Computed values

| compound | symmetry | case | functional | remark | result | experimental value |
|---|---|---|---|---|---|---|
| YGaAl2N4 | P3m1 | - | PET-OMat-S (machine-learned potential) | doubtful: the cell is unstable against strain in DFT | shear modulus (VRH average) 75.66 GPa; Hill-averaged Young's modulus 193.7 GPa; single-crystal elastic constant C11 262.6 GPa; single-crystal elastic constant C12 83.15 GPa; single-crystal elastic constant C13 80.27 GPa; single-crystal elastic constant C33 310.4 GPa | - |
| Mn3SeTe2 | Imm2 | - | SevenNet-0 (machine-learned potential) | - | shear modulus (VRH average) 9.14 GPa; Hill-averaged Young's modulus 25.69 GPa | - |
| RuNi3SiGe3 | Pm, No. 6 | - | MACE-MPA-0 (machine-learned potential) | - | shear modulus (VRH average) 61.38 GPa; Hill-averaged Young's modulus 160.8 GPa; Voigt-Reuss-Hill Poisson ratio ν_VRH 0.310; polycrystalline longitudinal elastic wave velocity vl 5.306 km/s; polycrystalline shear wave velocity 2.784 km/s; ΘD (elastic) 387.3 K | - |
| ZnO | R-3m, No. 166 | with the lattice vectors of NiO | GGA-PBEsol | - | shear modulus (VRH average) 95.50 GPa; Hill-averaged Young's modulus 259.1 GPa; single-crystal elastic constant C11 422.1 GPa; single-crystal elastic constant C12 234.6 GPa; single-crystal elastic constant C13 246.8 GPa; single-crystal elastic constant C33 408.1 GPa | unstrained ZnO (P63mc): shear modulus = 45.5 GPa (single crystal, 298 K), Young's modulus = 123.6 GPa (single crystal, 298 K) |
| Hf5ZrN6 | P-6m2, No. 187 | - | MACE-MPA-0 (machine-learned potential) | - | shear modulus (VRH average) 148.9 GPa; Hill-averaged Young's modulus 375.8 GPa; single-crystal elastic constant C11 474.2 GPa; single-crystal elastic constant C12 157.6 GPa; single-crystal elastic constant C13 145.3 GPa; single-crystal elastic constant C33 526.9 GPa | - |
| FeCoPd | Imm2, No. 44 | - | EAM (force field) | - | shear modulus (VRH average) 50.32 GPa; Hill-averaged Young's modulus 137.6 GPa; Voigt-Reuss-Hill Poisson ratio ν_VRH 0.367; polycrystalline longitudinal elastic wave velocity vl 4.975 km/s; polycrystalline shear wave velocity 2.281 km/s; ΘD (elastic) 328.4 K | - |
| Y2Sc5N7 | Immm, No. 71 | - | MACE-MPA-0 (machine-learned potential) | - | shear modulus (VRH average) 145.2 GPa; Hill-averaged Young's modulus 345.0 GPa | - |
| TaNb2CN2 | P3m1, No. 156 | - | MACE-MPA-0 (machine-learned potential) | - | shear modulus (VRH average) 127.4 GPa; Hill-averaged Young's modulus 339.7 GPa; single-crystal elastic constant C11 550.4 GPa; single-crystal elastic constant C12 246.1 GPa; single-crystal elastic constant C13 201.5 GPa; single-crystal elastic constant C33 653.5 GPa | - |
| Ta4Ru2C3N3 | P-62m, No. 189 | - | SevenNet-l3i5 (machine-learned potential) | - | shear modulus (VRH average) 88.03 GPa; Hill-averaged Young's modulus 226.2 GPa; single-crystal elastic constant C11 293.8 GPa; single-crystal elastic constant C12 97.81 GPa; single-crystal elastic constant C13 82.72 GPa; single-crystal elastic constant C33 496.3 GPa | - |
| AlWN2 | P63/mmc | - | SevenNet-l3i5 (machine-learned potential) | - | shear modulus (VRH average) 45.49 GPa; Hill-averaged Young's modulus 129.7 GPa; single-crystal elastic constant C11 406.9 GPa; single-crystal elastic constant C12 320.8 GPa; single-crystal elastic constant C13 185.7 GPa; single-crystal elastic constant C33 436.9 GPa | - |
| Ca3SnO | Pm-3m | on the lattice of Sr3SnO | MACE-MPA-0 (machine-learned potential) | - | shear modulus (VRH average) 26.02 GPa; Hill-averaged Young's modulus 57.44 GPa; single-crystal elastic constant C11 46.05 GPa; single-crystal elastic constant C12 13.21 GPa; single-crystal elastic constant C44 35.42 GPa | - |
| Hg7S4Se3 | R3m, No. 160 | - | Stillinger-Weber (force field) | - | shear modulus (VRH average) 21.65 GPa; Hill-averaged Young's modulus 58.05 GPa; single-crystal elastic constant C11 92.67 GPa; single-crystal elastic constant C12 46.77 GPa; single-crystal elastic constant C13 43.08 GPa; single-crystal elastic constant C33 95.45 GPa | - |
| Y2ScGaN4 | R3m | - | PET-OMat-S+D3(BJ) (machine-learned potential) | - | shear modulus (VRH average) 74.20 GPa; Hill-averaged Young's modulus 195.4 GPa; single-crystal elastic constant C11 312.4 GPa; single-crystal elastic constant C12 135.0 GPa; single-crystal elastic constant C13 90.94 GPa; single-crystal elastic constant C33 338.7 GPa | - |
| In2Al3P2As3 | R3m, No. 160 | - | MACE-MPA-0 (machine-learned potential) | - | shear modulus (VRH average) 30.11 GPa; Hill-averaged Young's modulus 79.35 GPa; single-crystal elastic constant C11 122.8 GPa; single-crystal elastic constant C12 52.94 GPa; single-crystal elastic constant C13 41.86 GPa; single-crystal elastic constant C33 133.4 GPa | - |
| BaCd2Sb2 | P-3m1, No. 164 | - | PET-MAD-S 1.6 (machine-learned potential) | - | shear modulus (VRH average) 19.58 GPa; Hill-averaged Young's modulus 50.38 GPa; single-crystal elastic constant C11 75.44 GPa; single-crystal elastic constant C12 22.22 GPa; single-crystal elastic constant C13 23.99 GPa; single-crystal elastic constant C33 63.63 GPa | - |
| zinc-blende BP | - | - | GGA-PBE | - | shear modulus (VRH average) 161.7 GPa; Hill-averaged Young's modulus 364.4 GPa; single-crystal elastic constant C11 339.7 GPa; single-crystal elastic constant C12 74.02 GPa; single-crystal elastic constant C44 184.4 GPa | shear modulus = 157 GPa (polycrystal, derived from nanoindentation modulus and X-ray bulk modulus), Young's modulus = 324 GPa, C11 = 315 GPa (zincblende), C12 = 83 GPa (single crystal, picosecond interferometry at room temperature), C44 = 160 GPa (293 K) |
| In2Ga2AlP5 | C2, No. 5 | atomic ordering with C2 symmetry | PET-OMat-S+D3(BJ) (machine-learned potential) | - | shear modulus (VRH average) 39.23 GPa; Hill-averaged Young's modulus 100.3 GPa; frequency of the highest optical mode at Γ in the computed cell 436.0 cm^-1; energy relative to the Imm2 ordering -1.012 meV/atom; Voigt-Reuss-Hill Poisson ratio ν_VRH 0.279; calculated Vickers hardness (empirical relation) 5.924 GPa | - |
| γ-GaSe | - | - | PBE+D3(BJ) | - | shear modulus (VRH average) 19.52 GPa; Hill-averaged Young's modulus 48.50 GPa; relative energy E_rel (reference: P-6m2 structure) -0.66 meV/atom | - |
| Li2IrOsO6 | R-3, No. 148 | - | PET-OMat-S (machine-learned potential) | - | shear modulus (VRH average) 83.38 GPa; Hill-averaged Young's modulus 213.8 GPa; single-crystal elastic constant C11 276.6 GPa; single-crystal elastic constant C12 88.97 GPa; single-crystal elastic constant C13 125.5 GPa; single-crystal elastic constant C33 240.4 GPa | - |
| Zn2CdTe3 | Cmc21, No. 36 | - | MACE-MPA-0 (machine-learned potential) | - | shear modulus (VRH average) 17.84 GPa; Hill-averaged Young's modulus 46.97 GPa; Voigt-Reuss-Hill Poisson ratio ν_VRH 0.316; polycrystalline longitudinal elastic wave velocity vl 3.502 km/s; polycrystalline shear wave velocity 1.815 km/s; ΘD (elastic) 190.6 K | - |
| WMoP2As2 | Cm, No. 8 | - | PET-OMAD-S (machine-learned potential) | - | shear modulus (VRH average) 101.5 GPa; Hill-averaged Young's modulus 253.7 GPa; Voigt-Reuss-Hill Poisson ratio ν_VRH 0.250; polycrystalline longitudinal elastic wave velocity vl 5.910 km/s; polycrystalline shear wave velocity 3.413 km/s; ΘD (elastic) 451.4 K | - |
| Ga3AsSb2 | I-4m2, No. 119 | - | GGA-PBEsol | - | shear modulus (VRH average) 33.77 GPa; Hill-averaged Young's modulus 84.43 GPa; single-crystal elastic constant C11 106.8 GPa; single-crystal elastic constant C12 21.72 GPa; single-crystal elastic constant C13 40.32 GPa; single-crystal elastic constant C33 88.06 GPa | - |
| Hg2Re2O7 | Fd-3m, No. 227 | - | PET-OMat-S (machine-learned potential) | - | shear modulus (VRH average) 83.55 GPa; Hill-averaged Young's modulus 215.9 GPa; single-crystal elastic constant C11 261.9 GPa; single-crystal elastic constant C12 128.4 GPa; single-crystal elastic constant C44 97.08 GPa; Voigt-Reuss-Hill Poisson ratio ν_VRH 0.292 | - |
| K2TaVO6 | Fm-3m, No. 225 | - | GGA-PBEsol | - | shear modulus (VRH average) 112.5 GPa; Hill-averaged Young's modulus 283.2 GPa; single-crystal elastic constant C11 348.4 GPa; single-crystal elastic constant C12 118.6 GPa; single-crystal elastic constant C44 111.0 GPa | - |